{"compound": "TaMoCo6", "space_group": "P4/mmm", "system": "at 5 GPa", "method": "DFT (PBEsol)", "unit cell dimension a [Å]": 5.024, "unit-cell edge length c [Å]": 3.549, "mass density [g cm⁻³]": 11.69, "average nearest-neighbor distance ⟨dNN⟩ [Å]": 2.483, "d_min(Mo–first shell) [Å]": 2.485, "distance from Mo to its farthest first-shell neighbor [Å]": 2.512}
{"compound": "hexagonal ScCoO₃", "space_group": "P6₃/mmc, no. 194", "system": "under 3 GPa", "method": "DFT (PBEsol)", "V/N [A^3/atom]": 10}
{"compound": "AuCuSn2", "space_group": "Pnnm", "method": "DFT (PBE)", "unit cell dimension a [Å]": 5.325, "b [Å]": 7.403, "unit-cell edge length c [Å]": 4.384, "mass density [g cm⁻³]": 9.568, "average nearest-neighbor distance ⟨dNN⟩ [Å]": 2.719}
{"compound": "rhombohedral LiF₂H", "space_group": "R3̄m, no. 166", "method": "revPBE+D3(BJ)", "V/N [A^3/atom]": 9}
{"compound": "tetragonal ordered Mg₀.₅Zn₀.₅SnO₂", "space_group": "P4mm, no. 99", "method": "rev-vdW-DF2", "heat of formation [eV atom⁻¹]": -1.6}
{"compound": "rhombohedral Ni₃Cu₃Sn₂", "space_group": "R3̄m, no. 166", "system": "under 20 GPa", "method": "DFT (PBEsol)", "V/N [A^3/atom]": 12}
{"compound": "TiIrO4", "space_group": "P21/c", "system": "-0.5% uniaxial strain along [001]", "method": "DFT (PBEsol)", "average DOS within approximately ±0.4 eV of the Fermi level [states/eV per atom]": 0.380, "strain energy [meV per atom]": 0.165, "uniaxial normal stress (compression negative) [GPa]": -0.893}
{"compound": "hexagonal Mn₂P", "space_group": "P6̄2m, no. 189", "measured": "volume = 12.26 Å³/atom (diffraction)", "method": "PW91", "V/N [A^3/atom]": 12}
{"compound": "trigonal Al₈NAs₄Sb₃", "space_group": "P3m1, no. 156", "system": "under 0.5 GPa", "method": "DFT (PBEsol)", "average DOS within approximately ±0.4 eV of the Fermi level [states/eV per atom]": 0.087}
{"compound": "trigonal HfSiC₂", "space_group": "P3m1, no. 156", "method": "MACE-MPA-0 (machine-learned potential)", "remark": "doubtful: it relaxed to a cell whose proportions differ from the given one's by over 8%; without LO-TO splitting", "highest phonon wavenumber at q = 0 (without LO–TO splitting) [1/cm]": 638}
{"compound": "orthorhombic CoPd", "space_group": "Cmmm, no. 65", "system": "-1% uniaxial strain parallel to [001]", "measured": "unstrained Pd0.5Co0.5 (alloy): band gap = 0 eV (metallic, no gap)", "method": "DFT (PBEsol)", "computed energy gap [eV]": 0.0}
{"compound": "rock-salt ScAs", "space_group": "Fm-3m", "system": "+2% biaxial strain in the (001) plane, other dimensions held", "method": "DFT (PBE)", "lowest ω_opt(Γ) (< 0 if imaginary) [1/cm]": 204.7}